In₅Cl₉ (R3̄c, No. 167), biaxial ε_∥ = -2.4%, (0001) plane by PBEsol => out-of-plane strain normal to (0001) 1.587 %
hcp yttrium by PBEsol => V/N 31.1 Å3/atom [expt.: volume 33.01 Å³/atom (diffraction)]